First-principles data

RPA predicts that cubic Laves phase YIr₂ (r2SCAN-optimized structure) has an E_f of -0.80 eV atom⁻¹. When YIr2 (Fd-3m) is measured, the formation enthalpy is -178.2 kJ/mol (powder, direct synthesis calorimetry at 1473 K).

vdW-DF-cx predicts that tetragonal SrC₂ (space group #139) has a volume of 18.6 A^3/atom. Experimentally, it has a volume of 19.09 Å³/atom (diffraction).

r²SCAN gives Br9 Cs3 Sb2 (space group #164) an energy of cohesion of 2.71 eV atom⁻¹.

r2SCAN0 predicts that alpha-Li₂IrO₃ has a volume of 9.0 A^3/atom.

rVV10 gives CoS2 (space group Pa-3) a spin moment at the Co site of 0.92 μB. When it is measured, the ordered moment is 0.9 μB (pyrite, for Co, 2 K).

GGA-PBE gives nantokite (CuCl) a NAC-corrected ω_max at Γ of 175 cm-1 and an ωLO(Γ) of 175 cm-1. In the lab, it shows a zone-centre LO phonon of 220 cm⁻¹.

r2SCAN0 predicts that B8 Cd12 Ge17 O58 (space group #81) has a lattice parameter a of 14.874 Å and a c-axis length of 4.676 Å. Measurements on it find a = 14.928, c = 4.697 Å (293 K, diffraction).

SCAN predicts that fluorite-type SrCl₂ (space group #225) has a calculated smallest valence-to-conduction band separation at the same k-point of 5.92 eV. In the lab, SrCl2 (Fm-3m) shows a band gap of 7.5 eV (Cl K and L2).

HSEsol gives B6 Eu1 (space group #221) an E_f of -0.49 eV atom⁻¹.

vdW-DF-cx gives 1T-TiSe₂ (space group #164) (remark: the same as without the splitting, since it is a metal in vdW-DF-cx) a NAC-corrected ω_max at Γ of 305 cm-1.

B3LYP predicts that ReO3-type ScF₃ has a lattice parameter a of 4.054 Å. As measured, it has a = 4.01 Å (cubic, A-site-vacant perovskite).

HSE06+D3 gives rock-salt KI a calculated smallest valence-to-conduction band separation at the same k-point of 5.15 eV. Measurements on it find a band gap of 6.0 eV (rocksalt).